Tm5Sb3 (Pnma): calculated and measured properties

Volume: calculated: r2SCAN+rVV10 26.24 Å³/atom | expt.: 26.37 Å³/atom (273 K, diffraction)